DFT results

We ran AM05 on ScPb2SbO6 in Fm-3m and found that its volume is 13 Å3/atom.

When GeZnO2 in P3m1 (10 GPa) is calculated with PET-OMAD-S (machine-learned potential), the volume is 12 Å3/atom.

When ZnGeN2 in P3m1 is calculated with rSCAN, the volume is 12 Å3/atom. Measurements on ZnGeN2 (Pna21) find a volume of 11.40 Å³/atom (diffraction).

When CsOs2O6 in Fd-3m (at 3 GPa) is calculated with MACE-MPA-0 (machine-learned potential), the volume is 15 Å3/atom.

When TaO2F in P42/mmc (-1.6% biaxial strain in the (100) plane) is calculated with DFT-LDA, the volume is 14 Å3/atom.

When WNbCSi in R3m is calculated with DFT (PBEsol), the volume is 13 Å3/atom.

When MgCdGa4O8 in F-43m (-1% biaxial strain in the (001) plane) is calculated with DFT-LDA, the volume is 11 Å3/atom.

We ran DFT (PBE) on beta-Sn and found that its volume is 28 Å3/atom. In the lab, it shows a volume of 27.06 Å³/atom (298 K, diffraction).

When NbTi2MoN4 in P4/mmm (at 8 GPa) is calculated with DFT (PBEsol), the volume is 10 Å3/atom.

We ran DFT (PBE) on VCr4SiC in Cmc21 and found that its volume is 11 Å3/atom.

We ran SevenNet-0 (machine-learned potential) on In2GaAlAs4 in Pm (+2% biaxial strain in the (001) plane) and found that its volume is 27 Å3/atom.

When HfMoNbN3 in Imm2 is calculated with PET-OMat-S (machine-learned potential), the volume is 11 Å3/atom.